DFT results

Q: What does rev-vdW-DF2 give for O2SnZn [P2_1/m, No. 11] (pressure: 5 GPa)?
A: The theoretical band gap is 0.67 eV.

Q: What does QSGW give for AuO6ScSr2 [Fm-3m, No. 225]?
A: The theoretical band gap is 4.28 eV.

Task: estimate the rev-vdW-DF2 result for ordered ZrI2Br0.5Cl0.5 [Pm, No. 6] (pressure: 1.5 GPa).
Answer: theoretical band gap 0.00 eV

Q: What does HSE06 give for ClI5K2Na4 [C2/m, No. 12] ([010], [001] shear strain component = +1.2%) (remark: doubtful: the differences between the cells may be largely numerical noise or rounding)?
A: The theoretical band gap is 4.50 eV.

Q: What does LDA give for Mg5HgSTe5 [Pmm2]?
A: The theoretical band gap is 1.17 eV.

Q: What does r2SCANh give for Br2I2Li2Zn [P1, No. 1] (uniaxial [010] strain of +2%)?
A: The theoretical band gap is 4.61 eV.

Task: estimate the HSE06 result for FeHf3Rh2 [P4/mmm, No. 123].
Answer: theoretical band gap 0.00 eV

Task: estimate the HSE06 result for BaNiS3 [P6_3/mmc, No. 194] (lattice fixed to that of BaPdS3).
Answer: theoretical band gap 0.68 eV

Q: What does HSE06 give for ordered Mg0.5Cd0.5Y3Al2 [P4/mmm, No. 123]?
A: The theoretical band gap is 0.00 eV.

Task: estimate the HSE06 result for RhTa [Pm-3m, No. 221].
Answer: theoretical band gap 0.00 eV
Measurements on RhTa (phase not stated) find a band gap of 0 eV (a metal, no gap).

Task: estimate the mBJ result for LiBa2CuP2 [P-6m2].
Answer: theoretical band gap 0.87 eV

Task: estimate the HSE06 result for MgGeO3 [R3] (-2.4% biaxial strain in the (0001) plane).
Answer: theoretical band gap 4.93 eV
When unstrained MgGeO3 (Pbca) is measured, the optical gap is 5.68 eV (polycrystal, 295 K, diffuse reflectance).